GeBi$_2$SeTe$_3$, 2D form | HSE06 | calculated bandgap: 0.48 eV
monoclinic Al$_2$AsPS$_4$Se$_4$ (space group P2), (1,1) superlattice | LDA | calculated bandgap: 1.14 eV
bct tin (space group I4/mmm) | PBEsol | calculated bandgap: 0.00 eV [observed: Sn (α, Fd-3m): band gap = 0.0 eV (0 K)]
CuAu-ordered CuInS2 (space group P-4m2) | LDA | calculated bandgap: 0.00 eV [observed: CuInS2 (chalcopyrite, I-42d): band gap = 1.5 eV]
bulk Janus 3R-MoSSe | LDA | calculated bandgap: 0.60 eV [observed: MoSSe (P3m1): band gap = 1.96 eV (film, 1 layer, 13 K, scanning tunnelling spectroscopy)]
trigonal In$_3$GaTe$_2$SeS (space group P3m1), (3,3) superlattice | LDA | calculated bandgap: 0.22 eV
trigonal HfMoCN (space group P$\bar{3}$m1), (2,2) superlattice | PBE | calculated bandgap: 0.00 eV
magnesium dichloride, 2D form, parallel-stacked bilayer with Cl directly above non-interfacial Cl | r2SCAN+D4 | calculated bandgap: 6.78 eV
hexagonal Y$_2$In (space group P6$_3$/mmc) | PBE | calculated bandgap: 0.00 eV
In3AsSb2 (space group P3m1) | HSE06 | calculated bandgap: 0.00 eV
trigonal HfMoC$_2$ (space group P$\bar{3}$m1) | optB88-vdW | calculated bandgap: 0.00 eV
orthorhombic Cd2Hg2SeSTe2 (space group Pmm2, orthorhombic), 1 + 1 superlattice | MS2 (remark: doubtful: so small a gap may close between the k-points) | calculated bandgap: 0.03 eV